Cs8K4La4H3F21 (space group P-1)
functional: an estimate of Ce³⁺'s light (r2SCAN+U ΔSCF and a learned potential's force constants, scaled to measurement)
estimated energy of Ce³⁺'s 5d-4f emission: 1.94 eV

BaSrHfSnO6 (space group F-43m)
functional: an estimate of Ce³⁺'s light (r2SCAN+U ΔSCF and a learned potential's force constants, scaled to measurement)
estimated energy of Ce³⁺'s 5d-4f emission: 3.86 eV

monoclinic Ba₂Ca₂MgSi₂N₆ (space group C2/c)
functional: an estimate of Ce³⁺'s light (r2SCAN+U ΔSCF and a learned potential's force constants, scaled to measurement)
estimated energy of Ce³⁺'s 5d-4f emission: 1.36 eV

monoclinic CaSn(PO₄)₂ (space group C2/m)
functional: an estimate of Ce³⁺'s light (r2SCAN+U ΔSCF and a learned potential's force constants, scaled to measurement)
estimated energy of Ce³⁺'s 5d-4f emission: 3.82 eV

CaAl₂O₄-II
functional: an estimate of Ce³⁺'s light (r2SCAN+U ΔSCF and a learned potential's force constants, scaled to measurement)
estimated energy of Ce³⁺'s 5d-4f emission: 3.22 eV

orthorhombic RaCaSiO₄ (space group Pnma)
functional: an estimate of Ce³⁺'s light (PBEsol ΔSCF and a learned potential's force constants, scaled to measurement)
estimated energy of Ce³⁺'s 5d-4f emission: 2.93 eV

Sr2Si5N8 (space group Pmn21)
functional: an estimate of Ce³⁺'s light (PBEsol ΔSCF and a learned potential's force constants, scaled to measurement)
estimated energy of Ce³⁺'s 5d-4f emission: 2.57 eV

monoclinic Cs₂BaSrH₆ (cesium barium strontium hydride) (space group P2₁/c)
functional: an estimate of Ce³⁺'s light (r2SCAN+U ΔSCF and a learned potential's force constants, scaled to measurement)
estimated energy of Ce³⁺'s 5d-4f emission: 2.01 eV

tetragonal BaMgBeAl₂N₄ (space group I4/m)
functional: an estimate of Ce³⁺'s light (PBEsol ΔSCF and a learned potential's force constants, scaled to measurement)
estimated energy of Ce³⁺'s 5d-4f emission: 1.92 eV

tetragonal GdPS₄ (space group I4₁/acd)
functional: an estimate of Ce³⁺'s light (PBEsol ΔSCF and a learned potential's force constants, scaled to measurement)
estimated energy of Ce³⁺'s 5d-4f emission: 2.58 eV

La12OCl34 (space group Pm)
functional: an estimate of Ce³⁺'s light (r2SCAN+U ΔSCF and a learned potential's force constants, scaled to measurement)
estimated energy of Ce³⁺'s 5d-4f emission: 3.41 eV

tetragonal KBa₂O(PO₄) (space group I4/mcm)
functional: an estimate of Ce³⁺'s light (r2SCAN+U ΔSCF and a learned potential's force constants, scaled to measurement)
estimated energy of Ce³⁺'s 5d-4f emission: 2.06 eV

LaMg2PN4 (space group I-42m)
functional: an estimate of Ce³⁺'s light (r2SCAN+U ΔSCF and a learned potential's force constants, scaled to measurement)
estimated energy of Ce³⁺'s 5d-4f emission: 2.28 eV

monoclinic GdH₉C₆O₉ (space group P2₁)
functional: an estimate of Ce³⁺'s light (PBEsol ΔSCF and a learned potential's force constants, scaled to measurement)
estimated energy of Ce³⁺'s 5d-4f emission: 3.53 eV

trigonal Cs₃Y₂I₉ (cesium yttrium iodide) (space group P3̄m1)
functional: an estimate of Ce³⁺'s light (PBEsol ΔSCF and a learned potential's force constants, scaled to measurement)
estimated energy of Ce³⁺'s 5d-4f emission: 3.18 eV

CsBaI3 (space group Pnma)
functional: an estimate of Ce³⁺'s light (PBEsol ΔSCF and a learned potential's force constants, scaled to measurement)
estimated energy of Ce³⁺'s 5d-4f emission: 3.29 eV